At the ωB97M-V/SMD//B3LYP-D4 level, the wet chemical oxidation of the Ga-N bond in GaN (cluster model Ga(OH)2(H2O)-NH2) by aqueous H2O2 (3 additional explicit water molecules, 1 M etchant, stepwise oxidation) (remark: this method missed its lab check; includes the metal's uptake of water; the metal may hold too few waters) shows a ΔE_elec of the reactant complex vs. separated reactants of -53.6 kJ/mol, a relative electronic energy of TS1 (Ga–O formation and 2 H transfers, separated reactants taken as zero) of 11.9 kJ/mol, an electronic energy change from separated reactants to the intermediate in which the metal has gained a ligand other than water and the bond is still intact of -41.7 kJ/mol and an electronic energy of the product complex relative to the isolated reactants of -137.8 kJ/mol. At the r²SCAN level, an O atom (bonded to 3 In; 2.67 Å from the defect) at an O vacancy (charge 0; the missing O was bonded to 2 In and 2 Zn; nearest metals In at 1.7 Å, Zn at 1.8 Å, In at 2.4 Å, Ga at 3.0 Å and Zn at 3.5 Å) in amorphous InGaZnO4 (remark: not checked against measurements; a learned potential made the glass; includes a lasting rearrangement of the glass; with the core hole its sign may differ) shows an O 1s binding energy shift without final-state effects, relative to the O average in the defect-free film of -0.19 eV and a change in the atom's initial-state O 1s binding energy on introducing the defect of 0.04 eV. According to r²SCAN + Boltzmann transport with a constant relaxation time, SrIn4 (I4/mmm) (r2SCAN structure) (remark: this method missed its lab check on Hall coefficients for a constant mean free path; so anisotropic that a polycrystal's value can lie far from the mean) has a low-field Hall coefficient R0 for H ∥ a at T = 295 K of 1.86 ×10⁻¹⁰ m³/C, an initial slope dρ_H/dB of the ordinary Hall resistivity at 295 K for B ∥ c (negative if electron-like) of 8.94 ×10⁻¹⁰ m³/C and an ordinary Hall effect (OHE) coefficient averaged over orientations at 295 K (weak field, negative for electrons) of 4.22 ×10⁻¹⁰ m³/C. In the lab, ScAl (Pm-3m) shows a = 3.388 Å. According to r²SCAN, B2 ScAl (Pm-3m, No. 221) has an a of 3.3703 angstrom.